DFT results

2H-SiGe, +2% isotropic strain within the (0001) plane by Tersoff (force field) (remark: without LO-TO splitting) → highest zone-center phonon 437 cm⁻¹; vs experimental value: Si0.5Ge0.5 (diamond-type random alloy, Fd-3m): highest zone-centre phonon = 490 cm⁻¹ (film, 300 K, Raman scattering)
alpha-Si3N4 (P31c, No. 159), -1% isotropic strain within the (0001) plane by DFT (PBE) → calculated band gap 4.99 eV; vs experimental value: unstrained Si3N4 (P31c): optical gap = 5.6 eV (powder, diffuse reflectance edge)
Al2Rh (P4/mmm, No. 123), applied [100]–[001] shear of +2.25% by DFT (PBE) → calculated band gap 0.00 eV
LaScAl2O6 (R32, No. 155) by DFT (PBE) → electron effective mass 2.10 electron masses
NaLiCrO4 (Cmcm, No. 63), applied [001]–[100] shear of +6.75% by hybrid DFT (HSE06) → calculated smallest direct gap 4.029 eV
Ga2Al2GeO8 (C2/m, No. 12) by DFT (PBEsol) → calculated band gap 2.97 eV
BiIn3Se2Te4 (Cm, No. 8) by PBE+D3(BJ) → mean distance from the In site to its 6 nearest neighbours 2.951 Å
NiAs-type TiAs (P63/mmc) by WC → density of states within about 0.2 eV of the Fermi level 0.828 states/eV per atom, mean Fermi velocity 2.699 10⁵ m/s
Sn2Ta4C3Ge3 (P3m1, No. 156) by DFT (LDA) → formation energy 0.54 eV per atom
RuCoNiSi6 (I4mm, No. 107) by MACE-MPA-0 (machine-learned potential) → bulk modulus 173 GPa
Zn2SnGeN4 (Pc) by DFT (PBE) → shortest distance from N to its first shell of neighbours 1.881 Å, longest distance from N to its first shell of neighbours 2.126 Å
HfTaMoC3 (P3m1, No. 156), applied [1-100]–[11-20] shear of +3% by DFT (r2SCAN) → mean distance to the nearest neighbour 2.207 Å, shortest distance from Hf to its first shell of neighbours 2.243 Å, longest distance from Hf to its first shell of neighbours 2.318 Å
Al5P4As (I-4, No. 82) by DFT (r2SCAN) → hole mass (harmonic mean over directions) 0.348 m_e
MoNiGeSi (P2_1/m, No. 11) by PET-OMat-S (machine-learned potential) → lowest optical phonon at the zone centre (negative if imaginary) 86.90 cm⁻¹
NiSn (Pm-3m), on the lattice of NiAl by DFT (PBE) → magnetic moment 0.00 μB per atom
GaB4As5 (Cm, No. 8) by optB88-vdW → electron effective mass 0.30 electron masses
Al2SeS (P3m1, No. 156), +1.5% isotropic strain within the (0001) plane by GLLB-SC → calculated smallest direct gap 3.411 eV
PbSiBi2 (R3m) by DFT (LDA) → volume 32.4 Å³ per atom
TiTaMo4 (P2/m), -1.5% biaxial strain in the (001) plane by PET-OMAD-S (machine-learned potential) → volume 15.4 Å³ per atom
HfRuSi2 (Pmma, No. 51) by DFT (PBE) → density of states within about 0.2 eV of the Fermi level 0.550 states/eV per atom
SrMgHfTiO6 (Pmm2, No. 25) by DFT (PBE) → electron effective mass 0.82 electron masses
Zn3S2Se (Cm, No. 8), -0.8% [100] uniaxial strain by Stillinger-Weber (force field) → energy relative to the unstrained cell 0.393 meV/atom, uniaxial stress, positive in tension -0.737 GPa
1T-HfSe2 (P-3m1, No. 164), -2% isotropic strain within the (0001) plane by DFT (LDA) (remark: without LO-TO splitting) → highest zone-center phonon 228 cm⁻¹
GaAl3PSbAs2 (Amm2, No. 38) by DFT (PBE) → lattice constant a 4.101 Å, lattice constant b 8.217 Å, lattice constant c 11.58 Å, density 3.857 g/cm³, mean distance to the nearest neighbour 2.465 Å
WS2, ultrathin sheet, isotropic in-plane strain of +2% by DFT (PBE) → calculated band gap 0.00 eV
Bi2As2SeTe5, sheet by hybrid DFT (HSE06) → calculated band gap 1.05 eV
NiAu2InSn (P3m1) by MS2 → density of states within about 0.2 eV of the Fermi level 0.417 states/eV per atom
B2 CoTi by DFT (PBEsol) → bulk modulus 180 GPa; vs experimental value: bulk modulus = 154 GPa
MgZnO2 (R-3m, No. 166), +1.5% [0001] uniaxial strain by DFT (PBE) → lattice constant a 3.032 Å, lattice constant c 15.03 Å, density 5.065 g/cm³, mean distance to the nearest neighbour 2.140 Å, shortest distance from Mg to its first shell of neighbours 2.127 Å, longest distance from Mg to its first shell of neighbours 2.127 Å
BAs (P6_3/mmc, No. 194) by DFT (LDA) → volume 17.5 Å³ per atom; vs experimental value: BAs (F-43m): volume = 13.63 Å³/atom (diffraction)
Ti2S3Se, ultrathin sheet by hybrid DFT (HSE06) → calculated smallest direct gap 1.210 eV
WTe2, sheet, +1.6% uniaxial strain in its plane, at right angles to a shortest lattice vector, other dimensions held by r²SCAN+rVV10 → electron affinity 3.84 eV